Simulation summary

* rhombohedral Pb<sub>2</sub>NaLiCl<sub>6</sub> (R3, #146): SevenNet-l3i5 (machine-learned potential) (remark: without LO-TO splitting) highest phonon wavenumber at q = 0 (without LO–TO splitting) 214 cm⁻¹
* monoclinic Zn<sub>2</sub>CsI<sub>5</sub> (C2, #5): GGA-PBEsol (remark: without LO-TO splitting) highest phonon wavenumber at q = 0 (without LO–TO splitting) 208 cm⁻¹
* rhombohedral GaAg<sub>2</sub>CuLa<sub>4</sub> (R-3m, #166): r²SCAN heat of formation -0.32 eV atom⁻¹
* tetragonal SnAlCuSe<sub>4</sub> (I-4, #82): EV93 computed smallest direct gap 1.115 eV
* monoclinic SiGe<sub>5</sub>N<sub>8</sub> (Pm, #6), [001]–[010] shear strain: +3.6%: GW (G₀W₀@r²SCAN) computed VBM–CBM gap 4.61 eV
* wurtzite GaP (P6<sub>3</sub>mc, #186), [1-100]–[0001] shear strain: +3%: B1WC computed smallest direct gap 2.158 eV; vs measured: GaP (P63mc): band gap 2.19 eV (nanostructure, film, 10 K, photoluminescence excitation)
* tetragonal CoIrNi<sub>6</sub> (P4/mmm, #123): r²SCAN magnetic moment 0.94 μB/atom
* trigonal LaLi<sub>2</sub>NaP<sub>2</sub> (P-3m1, #164): r²SCAN+D3(BJ) computed smallest direct gap 1.479 eV
* triclinic Ni<sub>8</sub>Pd<sub>2</sub>CoMn (P-1, #2), biaxially strained by +2.4% in the (001) plane, cell otherwise fixed: GGA-PBEsol mean density of states in a window of roughly ±0.4 eV centred on E<sub>F</sub> 1.375 states/eV per atom, spin polarization near E<sub>F</sub> -54.05 %, maximum local spin moment 3.429 μ_B, strain energy E<sub>s</sub> 18.88 meV atom⁻¹, average in-plane stress (tensile positive) 10.29 GPa
* Nb4VRh5 (P4/mmm): BEEF-vdW (remark: doubtful: it includes the strain energy of another functional's geometry) heat of formation -0.40 eV atom⁻¹
* NaSmSe2 (R-3m): HSE maximum local spin moment 5.171 μ_B
* tetragonal CSe<sub>2</sub> (P4<sub>2</sub>/mnm, #136): optB86b-vdW effective mass of electrons 1.25 m0